Calculated properties

Compound; Space group; System; Functional; Remark; Result; lab value
A15 Mo3Ga; -; ε_[001] = -0.75%, uniaxial; DFT-r2SCAN; -; "density of electronic states g(E) within roughly 0.2 eV on either side of the Fermi level 0.423 states/eV per atom; energy difference ΔE with respect to the unstrained lattice 1.111 meV atom⁻¹; σ (uniaxial, tension positive) -2.996 GPa"; -
Hf4TiC5; Immm; -; DFT-r2SCAN; -; density of electronic states g(E) within roughly 0.2 eV on either side of the Fermi level 0.121 states/eV per atom; -
rock-salt TiN; Fm-3m; -; optB88-vdW; -; "density of electronic states g(E) within roughly 0.2 eV on either side of the Fermi level 0.429 states/eV per atom; Fermi velocity averaged over the Fermi surface 6.938 10⁵ m/s; polycrystalline shear modulus in the Voigt-Reuss-Hill approximation 191.1 GPa; Young's modulus (Voigt–Reuss–Hill average) 469.4 GPa; elastic stiffness c11 599.6 GPa; elastic stiffness c12 132.0 GPa"; shear modulus 176.2 GPa, Young's modulus 343 GPa, C11 625 GPa (cubic), C12 171 GPa (cubic)
PdCu4Al4Sn; Cm; +1% (001) biaxial strain; DFT-PBEsol; doubtful: the k-mesh, or the interpolation on it, may be too coarse; density of electronic states g(E) within roughly 0.2 eV on either side of the Fermi level 0.242 states/eV per atom; -
fluorite-type cobalt disilicide; -; sheared by +4.5% between the [001] and [110] axes; DFT-PBEsol; -; "density of electronic states g(E) within roughly 0.2 eV on either side of the Fermi level 0.358 states/eV per atom; Fermi velocity averaged over the Fermi surface 7.121 10⁵ m/s"; -
CdPbS2; P4/mmm; -; DFT-r2SCAN; -; density of electronic states g(E) within roughly 0.2 eV on either side of the Fermi level 0.099 states/eV per atom; -
mitrofanovite Pt3Te4; R-3m; +1% (0001) biaxial strain; DFT (LDA); -; density of electronic states g(E) within roughly 0.2 eV on either side of the Fermi level 0.334 states/eV per atom; -
TaNbP2; Pmc21; -; DFT-PBE; -; density of electronic states g(E) within roughly 0.2 eV on either side of the Fermi level 0.427 states/eV per atom; -
MoSn2S6; C2/m; +2% uniaxial strain along [100]; r²SCAN+rVV10; -; "density of electronic states g(E) within roughly 0.2 eV on either side of the Fermi level 0.246 states/eV per atom; DOS spin polarization near E_F 34.95 %; largest atomic spin magnetic moment 1.345 μB"; -
VNb3N4; R-3m; at 10 GPa; DFT-PBE; -; density of electronic states g(E) within roughly 0.2 eV on either side of the Fermi level 0.560 states/eV per atom; -
AgCu3Ni2Sn2; Pm; under biaxial strain of +2% in the (001) plane, other dimensions fixed; DFT-PBEsol; -; "density of electronic states g(E) within roughly 0.2 eV on either side of the Fermi level 0.457 states/eV per atom; energy difference ΔE with respect to the unstrained lattice 10.71 meV atom⁻¹; ⟨σ_∥⟩ (tension positive) 5.770 GPa"; -
yttrium (Y); P6_3/mmc; pressure: 6 GPa; DFT-PBE; -; density of electronic states g(E) within roughly 0.2 eV on either side of the Fermi level 1.876 states/eV per atom; -
In2AgSn; P4/mmm; fixed In2CuSn cell; DFT-PBEsol; -; "density of electronic states g(E) within roughly 0.2 eV on either side of the Fermi level 0.385 states/eV per atom; Fermi velocity averaged over the Fermi surface 8.347 10⁵ m/s"; -
hcp silver; -; -; BLYP; -; "density of electronic states g(E) within roughly 0.2 eV on either side of the Fermi level 0.284 states/eV per atom; Fermi velocity averaged over the Fermi surface 13.51 10⁵ m/s; polycrystalline shear modulus in the Voigt-Reuss-Hill approximation 20.89 GPa; Young's modulus (Voigt–Reuss–Hill average) 57.53 GPa; elastic stiffness c11 106.2 GPa; elastic stiffness c12 72.72 GPa"; Ag (fcc, Fm-3m): shear modulus 30.3 GPa, Young's modulus 81 GPa (293 K)
Cr3MoN2; Imm2; fixed Ti3MoN2 cell; DFT-r2SCAN; doubtful; density of electronic states g(E) within roughly 0.2 eV on either side of the Fermi level 0.801 states/eV per atom; -
L12 Fe3Ga; -; ε_[001] = -1.6%, uniaxial; DFT (LDA); -; "density of electronic states g(E) within roughly 0.2 eV on either side of the Fermi level 0.765 states/eV per atom; DOS spin polarization near E_F 5.22 %; largest atomic spin magnetic moment 2.147 μB; energy difference ΔE with respect to the unstrained lattice 0.647 meV atom⁻¹; σ (uniaxial, tension positive) -0.971 GPa"; unstrained Fe3Ga (Fm-3m): ordered moment 1.7 μB (for Fe)